DFT results

Q: What does r²SCAN give for trigonal BiTe2 (P-3m1)?
A: The spin polarisation of the current, negative for the minority spin is 0.00 %, the lowest plasma frequency of any direction is 6.95 eV, the highest plasma frequency of any direction is 8.16 eV, the resistivity times mean free path is 9.9 10⁻¹⁶ Ω m², the resistivity times mean free path, along the best axis is 8.5 10⁻¹⁶ Ω m² and the resistivity times mean free path, along the worst axis is 10.8 10⁻¹⁶ Ω m².

Q: What does r²SCAN give for the (0001) surface of RbSn2P2 (R-3m)?
A: The surface energy is 0.48 J/m2.

Task: estimate the Boltzmann equation in PET-MAD, on a structure that the potential relaxed and DFT didn't result for Cs2RbInBiAs (C2/m) (temperature: 300).
Answer: mean lattice thermal conductivity at 300 K by the Boltzmann equation in a learned potential 0.32 W/(m K), lattice thermal conductivity in its best direction at 300 K by the Boltzmann equation in a learned potential 0.40 W/(m K), lattice thermal conductivity in its worst direction at 300 K by the Boltzmann equation in a learned potential 0.24 W/(m K), ratio of the best direction's lattice thermal conductivity to the worst's at 300 K by the Boltzmann equation in a learned potential 1.68, mean lattice thermal conductivity with one isotope of each element at 300 K by the Boltzmann equation in a learned potential 0.32 W/(m K) and mean width of the phonons, as a share of their frequency, at 300 K by the Boltzmann equation in a learned potential 4.67 %

Q: What does r²SCAN give for Ba2PbTi4SnO12 (Pmm2)?
A: The density is 6.34 g/cm³, the energy above competing phases is 54 meV/atom and the cohesive energy is 6.09 eV/atom.

Q: What does r²SCAN give for LaBiO2Se (Cmcm)?
A: The density is 7.82 g/cm³, the energy above competing phases is -13 meV/atom and the cohesive energy is 5.13 eV/atom.

Task: estimate the HSE result for monoclinic Al2Cu2Se3Te (C2).
Answer: electronic permittivity 6.63, lowest optical vibration at Γ 61 cm⁻¹ and highest vibration at Γ, with the longitudinal shift 381 cm⁻¹

Task: estimate the r²SCAN result for tetragonal O6SnTa2 (P4).
Answer: shear modulus 71 GPa and Young's modulus 181 GPa

Q: What does r2SCAN+U give for scheelite-type BaMoO4 (I41/a)?
A: The volume is 16.8 Å³/atom.
In the lab, BaMoO4 (I41/a) shows a volume of 16.67 Å³/atom (298 K, diffraction).

Task: estimate the Boltzmann equation in PET-MAD, on a structure that the potential relaxed and DFT didn't result for monoclinic Cu2HgO2 (C2/m) (temperature: 300).
Answer: share of the lattice thermal conductivity that is tunnelling between modes at 300 K by the Boltzmann equation in a learned potential 7.01 %, share of the heat-carrying phonons' scattering that is by four-phonon collisions at 300 K by the Boltzmann equation in a learned potential 20.1 %, free path beyond which half of the heat is carried at 300 K by the Boltzmann equation in a learned potential 5.0 nm, lattice thermal conductivity along a at 300 K by the Boltzmann equation in a learned potential 3.83 W/(m K), lattice thermal conductivity along b at 300 K by the Boltzmann equation in a learned potential 2.34 W/(m K) and lattice thermal conductivity along c at 300 K by the Boltzmann equation in a learned potential 3.07 W/(m K)

Task: estimate the r²SCAN result for rhombohedral Mg13O14 (R-3).
Answer: volume 9.4 Å³/atom

Task: estimate the Boltzmann equation in r2SCAN result for HgCd2ZnSb4 (Pc).
Answer: share of the lattice thermal conductivity that is tunnelling between modes at 300 K by the Boltzmann equation in r2SCAN 37.33 %, ratio of the best direction's lattice thermal conductivity to the worst's at 300 K by the Boltzmann equation in r2SCAN 1.32, lattice thermal conductivity in its worst direction at 300 K by the Boltzmann equation in r2SCAN 0.31 W/(m K), mean width of the phonons, as a share of their frequency, at 300 K by the Boltzmann equation in r2SCAN 6.81 % and mean lattice thermal conductivity at 300 K by the Boltzmann equation in r2SCAN 0.38 W/(m K)

Q: What does r²SCAN give for hexagonal BeLiP (P63mc)?
A: The volume is 12.0 Å³/atom.
Experimentally, BeLiP (P4/nmm) has a volume of 13.15 Å³/atom (diffraction).